DFT results

Compound; Symmetry; System; Theory; Remark; Result; experiment
hexagonal Li3N; P6/mmm, No. 191; (0001)-plane biaxial strain: +1.2%; LDA; -; orientationally averaged effective hole mass (harmonic average) 1.332 m0; -
thortveitite-type In2Ge2O7; C2/m, No. 12; under +3% shear between [001] and [010]; r2SCAN; -; "orientationally averaged effective hole mass (harmonic average) 1.343 m0; ΔE vs. the undeformed cell 2.462 meV atom⁻¹; shearing stress (τ) 2.020 GPa"; -
hexagonal SrPtO3; P6322, No. 182; fixed CaPtO3 cell; TASK; -; orientationally averaged effective hole mass (harmonic average) 1.967 m0; -
triclinic C12H8N2O4; P-1, No. 2; at p = 1 GPa; rVV10; doubtful; orientationally averaged effective hole mass (harmonic average) 5.842 m0; -
Ga7AlN8; Cm; at 6 GPa; PBEsol; -; orientationally averaged effective hole mass (harmonic average) 0.551 m0; -
O1-NiO2; P-3m1; +1.6% uniaxial strain along [1-100], other dimensions held; r²SCAN+D3(BJ); doubtful; orientationally averaged effective hole mass (harmonic average) 3.249 m0; -
rhombohedral Ca3In4O9; R32, No. 155; -; EV93; doubtful; orientationally averaged effective hole mass (harmonic average) 1.742 m0; -
tetragonal Sr2TaNbN2O4; P4cc, No. 103; at p = 5 GPa; r2SCAN; doubtful; orientationally averaged effective hole mass (harmonic average) 0.500 m0; -
monoclinic C2H12Ga2N2; P21/c, No. 14; at p = 4 GPa; r²SCAN+rVV10; doubtful; orientationally averaged effective hole mass (harmonic average) 1.720 m0; -
InGaAlAs3; P3m1; -; SCAN; -; orientationally averaged effective hole mass (harmonic average) 0.109 m0; -
trigonal Sc2GaF9; P-3m1, No. 164; -2.4% axial strain in the [0001] direction; GLLB-SC; doubtful; orientationally averaged effective hole mass (harmonic average) 1.317 m0; -
orthorhombic C6H6O7; P212121, No. 19; -; HSE06+D3(BJ); doubtful; orientationally averaged effective hole mass (harmonic average) 6.875 m0; -
tetragonal Pb3ZrTi2O9; P4/mmm, No. 123; at p = 3 GPa; PBEsol; -; orientationally averaged effective hole mass (harmonic average) 0.413 m0; -
rhombohedral KNaBeGeCl6; R3, No. 146; (0001)-plane biaxial strain: -2%; r2SCAN; doubtful; orientationally averaged effective hole mass (harmonic average) 4.374 m0; -
orthorhombic ZrS3; Cmcm, No. 63; at p = 3 GPa; GFN1-xTB (tight binding); doubtful: it relaxed to a cell whose proportions differ from the given one's by over 8%; orientationally averaged effective hole mass (harmonic average) 1.756 m0; ZrS3 (P21/m) at ambient pressure: hole mass = 0.87 m_e (along b, nano-ARPES)
rhombohedral Ag3TaSSe3; R3m, No. 160; (11-20)-plane biaxial strain: -1%; PBEsol; -; "orientationally averaged effective hole mass (harmonic average) 0.614 m0; ΔE vs. the undeformed cell 0.870 meV atom⁻¹; half-trace of the in-plane stress tensor (compression negative) -0.467 GPa"; -
orthorhombic Li3La3Pd2PtSi3; Imm2, No. 44; fixed Li3Sc3Pd2PtSi3 cell; r2SCAN; doubtful; orientationally averaged effective hole mass (harmonic average) 0.436 m0; -
triclinic C17H15NO4; P1, No. 1; (001)-plane biaxial strain: +2%; r²SCAN+D3(BJ); doubtful; orientationally averaged effective hole mass (harmonic average) 6.603 m0; -
trigonal Sn3Br4I2; P-3m1, No. 164; (0001)-plane biaxial strain: +1%; r2SCAN; doubtful; orientationally averaged effective hole mass (harmonic average) 1.094 m0; -
orthorhombic Nb2MoO8; Cmm2, No. 35; (001)-plane biaxial strain: +1%; WC; -; "orientationally averaged effective hole mass (harmonic average) 2.318 m0; ΔE vs. the undeformed cell 4.158 meV atom⁻¹; half-trace of the in-plane stress tensor (compression negative) 4.721 GPa"; -
orthorhombic Cd3MgS2Te2; Pmm2, No. 25; (100)-plane biaxial strain: -0.8%; BLYP+D3; -; "orientationally averaged effective hole mass (harmonic average) 0.282 m0; ΔE vs. the undeformed cell 0.745 meV atom⁻¹; half-trace of the in-plane stress tensor (compression negative) -0.498 GPa"; -
Mg2CdZn4O7; R3m; -4.5% uniaxial strain along [0001], other dimensions held; PBEsol; -; "orientationally averaged effective hole mass (harmonic average) 0.553 m0; ΔE vs. the undeformed cell 18.64 meV atom⁻¹; applied uniaxial stress (σ > 0 for tension) -10.37 GPa"; -
cubic MgBe3Po4; P-43m, No. 215; -; PBEsol; -; orientationally averaged effective hole mass (harmonic average) 0.193 m0; -
orthorhombic ZrSiO4; Cmmm, No. 65; -; WC; -; orientationally averaged effective hole mass (harmonic average) 1.696 m0; -